DFT results

## TiPtSi [P63mc]
TPSS results
volume per atom: 15 A^3/atom

## L10 iron platinum, +3% [100] uniaxial strain
r2SCAN-L results
volume per atom: 14 A^3/atom
lab value: unstrained FePt (P4/mmm): volume = 13.80 Å³/atom (diffraction)

## β-copper mercury iodide, -1.5% [001] uniaxial strain
HSE06 results
volume per atom: 34 A^3/atom
lab value: unstrained Cu2HgI4 (I-42m): volume = 32.45 Å³/atom (diffraction)

## BaPdAlSi2 [I4mm]
r2SCAN results
volume per atom: 21 A^3/atom

## PbGeSe2 [P4/nmm]
r2SCAN+rVV10 results
volume per atom: 26 A^3/atom

## FrLiHgTeSe [C2221]
PBEsol results
volume per atom: 31 A^3/atom

## CsClF6 [R-3]
r2SCAN+D3(BJ)-ATM results
volume per atom: 17 A^3/atom

## MoSi2-type Ti2Pd [I4/mmm]
LDA results
volume per atom: 15 A^3/atom
lab value: volume = 16.00 Å³/atom (diffraction)

## LiMoOsAl [F-43m], under biaxial strain of -1.2% in the (001) plane
PET-OMat-S (machine-learned potential) results
volume per atom: 14 A^3/atom

## PtN2 [Pa-3], +1.6% biaxial strain in the (001) plane
PBEsol results
volume per atom: 9 A^3/atom

## ScHf5 [P-62m]
PBEsol results
volume per atom: 22 A^3/atom

## Sr2LaFe3O9 [P-3m1]
HSE06 results
volume per atom: 12 A^3/atom

## Ba2AuP [Fm-3m], under biaxial strain of +0.75% in the (111) plane
PBEsol results
volume per atom: 29 A^3/atom

## VTaCSe2 [P3m1]
HSE06+D3(BJ) results
volume per atom: 15 A^3/atom

## MnVF6 [R-3]
PBEsol results
volume per atom: 13 A^3/atom

## CsKAuP [P21/m], at a pressure of 2 GPa
PET-OMAD-S+D3(BJ) (machine-learned potential) results
volume per atom: 26 A^3/atom